We ran HSE on ordered Ga$_{0.5}$Al$_{1.5}$BP$_{3}$ in C2, #5 and found that its calculated largest eigenvalue gap in the neighborhood of the Fermi level is 1.600 eV and its calculated HOMO-LUMO energy gap ΔE$_{HL}$ is 1.600 eV.
When phosphorus at the selenium position (PSe) (site 2 of 2) in Ge$_{3}$Se$_{2}$Te in P3m1, #156 (1 in 8) is calculated with HSE, the calculated largest eigenvalue gap in the neighborhood of the Fermi level is 0.231 eV and the calculated HOMO-LUMO energy gap ΔE$_{HL}$ is 0.000 eV.
When strontium carbonate in Imm2, #44 is calculated with GW (G₀W₀@r²SCAN), the calculated largest eigenvalue gap in the neighborhood of the Fermi level is 6.987 eV and the calculated HOMO-LUMO energy gap ΔE$_{HL}$ is 6.987 eV.
When a neutral fluorine vacancy (VF) in sodium hexafluorostannate(IV) in P$\bar{3}$1m, #162 (27-atom cell) is calculated with HSE, the calculated largest eigenvalue gap in the neighborhood of the Fermi level is 4.005 eV, the calculated HOMO-LUMO energy gap ΔE$_{HL}$ is 1.907 eV, the total magnetization of the cell is 1 Bohr magnetons and the maximum local spin moment is 0.160 Bohr magnetons.
We ran HSE06+D3(BJ) on ordered In$_{0.5}$Ga$_{0.5}$Se in P$\bar{6}$m2, #187 and found that its calculated largest eigenvalue gap in the neighborhood of the Fermi level is 1.270 eV and its calculated HOMO-LUMO energy gap ΔE$_{HL}$ is 1.270 eV.
When a neutral potassium vacancy (VK) in CsK$_{2}$ScP$_{2}$O$_{8}$ in P$\bar{3}$m1, #164 (28-atom cell) is calculated with GGA-PBEsol, the calculated largest eigenvalue gap in the neighborhood of the Fermi level is 4.222 eV and the calculated HOMO-LUMO energy gap ΔE$_{HL}$ is 0.000 eV.
We ran HSE on Ge3Bi12Si2Te19 in Cm (close pair) and found that its calculated largest eigenvalue gap in the neighborhood of the Fermi level is 0.214 eV and its calculated HOMO-LUMO energy gap ΔE$_{HL}$ is 0.214 eV.
When neutral interstitial tellurium ($\mathrm{Te_{i}}$) in HgZn$_{2}$Te$_{3}$ in Pm, #6 (24-atom cell) is calculated with DSH+SOC, the calculated largest eigenvalue gap in the neighborhood of the Fermi level is 1.247 eV and the calculated HOMO-LUMO energy gap ΔE$_{HL}$ is 1.247 eV.
When SrHgAs2O7 in P-1 is calculated with HSE, the calculated largest eigenvalue gap in the neighborhood of the Fermi level is 3.212 eV and the calculated HOMO-LUMO energy gap ΔE$_{HL}$ is 3.212 eV.
Experiment gives undoped SrSnO3 (Pnma) a band gap of 4.1 eV. We ran HSE on tantalum at the tin position (TaSn) in orthorhombic strontium tin oxide in Pnma, #62 (1 in 8) and found that its calculated largest eigenvalue gap in the neighborhood of the Fermi level is 3.562 eV and its calculated HOMO-LUMO energy gap ΔE$_{HL}$ is 0.000 eV.
Measurements on GeSe (Pnma) find a band gap of 1.0 eV (single crystal, optical absorption). We ran LC-ωPBE on germanium(II) selenide in Cm, #8 and found that its calculated largest eigenvalue gap in the neighborhood of the Fermi level is 5.208 eV and its calculated HOMO-LUMO energy gap ΔE$_{HL}$ is 5.208 eV.
As measured, undoped BeO (P63mc) has a band gap of 10.6 eV. When Co substituting for Be in wurtzite BeO in P63mc (1 in 36) is calculated with DD-r²SCANH (remark: doubtful), the calculated largest eigenvalue gap in the neighborhood of the Fermi level is 8.536 eV.
In experiments on undoped CaMoO4 (tetragonal scheelite, I41/a), the band gap is 4.5 eV (single crystal, optical absorption). We ran r²SCAN on erbium at the molybdenum position (ErMo) in powellite (calcium molybdenum oxide) (1 in 8) (remark: doubtful) and found that its calculated largest eigenvalue gap in the neighborhood of the Fermi level is 1.581 eV.
When CoN$_{2}$O$_{2}$I in Pnma, #62 is calculated with HSE06+D3(BJ), the calculated largest eigenvalue gap in the neighborhood of the Fermi level is 2.489 eV and the calculated HOMO-LUMO energy gap ΔE$_{HL}$ is 2.489 eV.
We ran HSE on a neutral strontium vacancy (VSr) (site 1 of 2) in RaSr$_{3}$S$_{4}$ in Cmmm, #65 (32-atom cell) and found that its calculated largest eigenvalue gap in the neighborhood of the Fermi level is 2.762 eV, its calculated HOMO-LUMO energy gap ΔE$_{HL}$ is 0.079 eV, its total magnetization of the cell is 2 Bohr magnetons and its maximum local spin moment is 0.393 Bohr magnetons.
As measured, MgO2 (Pa-3) has an optical gap of 4.41 eV (nanostructure, UV-Vis absorption). We ran MN12-SX on calcium at the magnesium position (CaMg) in pyrite-type magnesium dioxide (1 in 16) and found that its calculated largest eigenvalue gap in the neighborhood of the Fermi level is 6.660 eV and its calculated HOMO-LUMO energy gap ΔE$_{HL}$ is 6.660 eV.
When a neutral tellurium-on-sulfur antisite defect (TeS) in ordered ZnS$_{0.25}$Se$_{0.25}$Te$_{0.5}$ in I$\bar{4}$, #82 (32-atom cell) is calculated with HSE, the calculated largest eigenvalue gap in the neighborhood of the Fermi level is 2.357 eV and the calculated HOMO-LUMO energy gap ΔE$_{HL}$ is 2.357 eV.
When undoped KTaO3 (perovskite, Pm-3m) is measured, the band gap is 3.5 eV (approximate). When sodium at the potassium position (NaK) in potassium metatantalate in Pm$\bar{3}$m, #221 (1 in 8) is calculated with GGA-PBEsol, the calculated largest eigenvalue gap in the neighborhood of the Fermi level is 2.152 eV and the calculated HOMO-LUMO energy gap ΔE$_{HL}$ is 2.152 eV.
We ran HSE on a Bi dopant on a Ge site (Bi_Ge) in ZrGeSiN4 in I2_12_12_1, #24 (1 in 4) (remark: doubtful) and found that its calculated largest eigenvalue gap in the neighborhood of the Fermi level is 0.890 eV, its total magnetization of the cell is 0.000 Bohr magnetons and its maximum local spin moment is 0.000 Bohr magnetons.
When CdGeTeO$_{6}$ in P312, #149 is calculated with HSE, the calculated largest eigenvalue gap in the neighborhood of the Fermi level is 3.871 eV and the calculated HOMO-LUMO energy gap ΔE$_{HL}$ is 3.871 eV.
We ran DD-RSH-CAM on Sr substituting for Mg in MgMoN2 in P63/mmc (1 in 8) and found that its calculated largest eigenvalue gap in the neighborhood of the Fermi level is 1.139 eV and its calculated HOMO-LUMO energy gap ΔE$_{HL}$ is 1.139 eV.
We ran HSE on ordered Cd$_{0.875}$Hg$_{0.125}$Se$_{0.875}$Te$_{0.125}$ in P3m1, #156 and found that its calculated largest eigenvalue gap in the neighborhood of the Fermi level is 0.592 eV and its calculated HOMO-LUMO energy gap ΔE$_{HL}$ is 0.592 eV.
When bromine at the chlorine position (BrCl) (site 3 of 3) in AtCl$_{3}$ in Cmc2$_{1}$, #36 (1 in 24) is calculated with TASK, the calculated largest eigenvalue gap in the neighborhood of the Fermi level is 1.959 eV and the calculated HOMO-LUMO energy gap ΔE$_{HL}$ is 1.959 eV.
In the lab, undoped MgMoO4 (C2/m) shows a band gap of 4.97 eV (single crystal, optical absorption edge). We ran HSE on Au substituting for Mg (site 2 of 2) in β-MgMoO4 in C2/m (1 in 4) and found that its calculated largest eigenvalue gap in the neighborhood of the Fermi level is 2.223 eV, its calculated HOMO-LUMO energy gap ΔE$_{HL}$ is 2.223 eV, its total magnetization of the cell is 1 Bohr magnetons and its maximum local spin moment is 0.583 Bohr magnetons.
When a neutral oxygen interstitial defect ($\mathrm{O_{i}}$) in TiSnS$_{3}$Se in P3m1, #156 (36-atom cell) is calculated with r²SCAN+D3(BJ), the calculated largest eigenvalue gap in the neighborhood of the Fermi level is 0.326 eV and the calculated HOMO-LUMO energy gap ΔE$_{HL}$ is 0.326 eV.
We ran HSE on germanium at the phosphorus position (GeP) in AlB$_{4}$N$_{3}$P$_{2}$ in Imm2, #44 (1 in 10) and found that its calculated largest eigenvalue gap in the neighborhood of the Fermi level is 0.823 eV and its calculated HOMO-LUMO energy gap ΔE$_{HL}$ is 0.000 eV.
When Y4Se5Te in C2/m is calculated with HSE, the calculated largest eigenvalue gap in the neighborhood of the Fermi level is 0.943 eV and the calculated HOMO-LUMO energy gap ΔE$_{HL}$ is 0.943 eV.
We ran r²SCAN on a neutral selenium vacancy (VSe) in Pb$_{7}$S$_{5}$Se$_{2}$ in P$\bar{1}$, #2 (28-atom cell) and found that its calculated largest eigenvalue gap in the neighborhood of the Fermi level is 0.459 eV and its calculated HOMO-LUMO energy gap ΔE$_{HL}$ is 0.459 eV.
When RaBiO2I in C2/c is calculated with r²SCAN, the calculated largest eigenvalue gap in the neighborhood of the Fermi level is 3.314 eV and the calculated HOMO-LUMO energy gap ΔE$_{HL}$ is 3.314 eV.
When selenium at the chlorine position (SeCl) in Rb$_{2}$LiLuCl$_{6}$ in Fm$\bar{3}$m, #225 (8.33% Se) is calculated with DD-r²SCANH (remark: doubtful: the cells may be in different spin or electronic states, so their differences needn't come from the stated change), the calculated largest eigenvalue gap in the neighborhood of the Fermi level is 3.107 eV.
When neutral interstitial yttrium ($\mathrm{Y_{i}}$) in YScIn$_{2}$N$_{4}$ in P2$_{1}$/m, #11 (32-atom cell) is calculated with HSE, the calculated largest eigenvalue gap in the neighborhood of the Fermi level is 1.228 eV and the calculated HOMO-LUMO energy gap ΔE$_{HL}$ is 0.000 eV.
When tin at the germanium position (SnGe) (site 1 of 2) in ordered Ge$_{0.375}$Si$_{0.625}$ in I$\bar{4}$2m, #121 (1 in 24) is calculated with r²SCAN, the calculated largest eigenvalue gap in the neighborhood of the Fermi level is 0.712 eV and the calculated HOMO-LUMO energy gap ΔE$_{HL}$ is 0.712 eV.